Calculated properties

[r2SCAN] intermetallic Pd9NiSn2 (P4/mmm, no. 123), Pb incorporated on the Sn sublattice (Pb_Sn), 1 out of 4 (remark: doubtful: the cells may be in different spin or electronic states, so their differences needn't come from the stated change): net μ_spin per cell = 4.293 Bohr magnetons
[r2SCAN] AgCd2AlS4 (I-42m): K0 = 65 GPa
[HSE06] TiCoSi (P4/nmm), neutral Ti vacancy, 24-atom cell (remark: doubtful: the average over energy may be far from the value at the Fermi level itself, and can even change the other way): density of states N(E) averaged over approximately EF ± 0.4 eV = 0.412 states/eV per atom
[rVV10] Hf4ZrS4Se6 (Cm), sheet, 2 layers: E_vac − E_VBM = 5.87 eV
[PBEsol] IrO2 (P42/mnm): density of states N(E) averaged over approximately EF ± 0.4 eV = 0.471 states/eV per atom
[SevenNet-l3i5 (machine-learned potential)] AsBiTe3 (P21/m, no. 11): volume per atom = 35.3 Å3/atom
[r2SCAN] chalcopyrite lithium selenogallate: volume per atom = 23.3 Å3/atom [observed: LiGaSe2 (Pna21): volume = 22.98 Å³/atom (diffraction)]
[r2SCAN] Hf3Zr3AuSb2 (P31m), Pb substituting for Sb, 1 in 6: a = 7.773 Å, c-axis length = 3.777 Å, average bond length at the dopant site (9 nearest neighbors) = 3.027 Å, change in cell volume per atom = 0.485 %
[HSE06] sodium vanadium bromide (Na3VBr6) (C2, no. 5), (100) surface plane, d_slab = 10.1 Å: maximum spin magnetic moment on a single atom = 1.942 Bohr magnetons
[HSE06] intermetallic Ca3Cu2Ga9 (C2/m, no. 12), neutral Ga vacancy (V_Ga) (8-fold site), 28-atom simulation cell: density of states N(E) averaged over approximately EF ± 0.4 eV = 0.246 states/eV per atom
[MS-B86bl] lithium yttrium sulfide (LiYS2) (I41/amd, no. 141), neutral O at an interstitial site (O_i), 32-atom cell, chemical potentials of the pure elements (remark: doubtful: it includes the strain energy of another functional's geometry): defect formation enthalpy ΔHf = -0.78 eV
[HSE06] Al2AsSb (P3m1, no. 156), neutral Sb vacancy (V_Sb) (site 1 of 2), 32-atom simulation cell (remark: doubtful): net μ_spin per cell = 0.500 Bohr magnetons, maximum spin magnetic moment on a single atom = 0.044 Bohr magnetons
[HISS] zirconium cobalt silicide (Zr6CoSi2) (P31m, no. 157): density of states N(E) averaged over approximately EF ± 0.4 eV = 0.781 states/eV per atom
[r2SCAN] KLaHfZrO6 (Cm): ρ = 4.790 g/cm3, average nearest-neighbor distance = 2.095 Å, a = 11.84 Å, length of lattice vector b = 5.721 Å, c-axis length = 6.040 Å, interaxial angle β in the conventional cell = 112.9 deg
[r2SCAN] intermetallic Mn2Au3Al (110) surface (P4mm, no. 99), d_slab = 9.5 Å: surface energy γ = 0.88 J/m2
[rev-vdW-DF2] ClFeMoO4 (P4/nmm, no. 129), nanosheet, thickness of 2 layers (remark: not the ground state): magnetic moment per atom = 0.71 μ_B/atom
[vdW-DF2] lithium manganese(II) phosphate (LiMnPO4) (Cmcm, no. 63), neutral P vacancy (V_P), 28-atom simulation cell (remark: not the ground state): net μ_spin per cell = 15 Bohr magnetons, maximum spin magnetic moment on a single atom = 3.480 Bohr magnetons
[PBEsol+D3(BJ)] La2MgO6Si (100) surface (I4/m, no. 87), d_slab = 5.4 Å (remark: doubtful: it includes the strain energy of another functional's geometry): surface energy γ = 1.85 J/m2
[r2SCAN] platinum zinc arsenide (Pt5ZnAs) (P4/mmm, no. 123), Al incorporated on the As sublattice (Al_As), 1 out of 4: a = 3.915 Å, c-axis length = 7.138 Å, average bond length at the dopant site (8 nearest neighbors) = 2.511 Å, change in cell volume per atom = -0.204 %
[SCAN+rVV10] DyVO4 (I41/a), (001) surface, 5.6 Å film: maximum spin magnetic moment on a single atom = 4.912 Bohr magnetons
[r2SCAN+D3(BJ)] As5Ga2In4P (Pm, no. 6), neutral As vacancy (V_As) (site 3 of 5), 24-atom cell, chemical potentials of the pure elements: defect formation enthalpy ΔHf = 2.79 eV
[HISS] Ta2VFe (Fm-3m), (110) surface, 4.3 Å film: density of states N(E) averaged over approximately EF ± 0.2 eV = 0.520 states/eV per atom
[HSE06] intermetallic YSc8 (110) surface (I4/mmm, no. 139), d_slab = 20.7 Å: density of states N(E) averaged over approximately EF ± 0.2 eV = 1.556 states/eV per atom
[PBEsol] intermetallic Sr4Cu2Al3 (C2/m, no. 12): density of states N(E) averaged over approximately EF ± 0.2 eV = 0.672 states/eV per atom, G_VRH = 17.81 GPa, isotropic Young's modulus in the Voigt–Reuss–Hill (VRH) scheme = 44.95 GPa, ν_VRH = 0.262, longitudinal wave speed cL in a polycrystal = 3.818 km s⁻¹, S-wave velocity of the polycrystalline material = 2.169 km s⁻¹